Calculated properties

formula & symmetry & system & functional & remark & result & lab value \\
\hline
W3S8O & Cmmm & pressure: 8 GPa & r²SCAN+SOC & - & calculated VBM–CBM gap 0.00 eV & - \\
RbScO2 & P63/mmc & +2% axial strain along [1-100] at fixed cross-section & MS0 & - & E(ε) − E(0) 4.288 meV atom⁻¹; uniaxial stress σ (positive in tension) 4.265 GPa & - \\
2H delafossite GaCuO2 & - & - & r2SCAN & - & highest Γ-point phonon frequency of the simulation cell 769.6 cm^-1 & - \\
wurtzite-derived Zn3MoN4 & - & -1% isotropic strain within the (001) plane & PET-OMat-S (machine-learned potential) & - & average volume per atom 12.3 Å^3/atom & unstrained Zn3MoN4 (Pmn21): volume 12.33 Å³/atom (295 K, diffraction) \\
KTlS & P3m1 & on the lattice of RbTlS & HSE06 & - & calculated VBM–CBM gap 2.14 eV & - \\
ordered Ba1.5Sr0.5CdSb2 & Cm & - & HSE06 & - & average volume per atom 37.1 Å^3/atom & - \\
lithium azide & C2/m & - & HSE06+BSE & - & electron–hole binding energy of the lowest direct excitonic state 2.645 eV & - \\
PbAs2Te4 & R-3m & - & r²SCAN+rVV10 & without LO-TO splitting & ω_max(Γ) 192 cm^-1 & - \\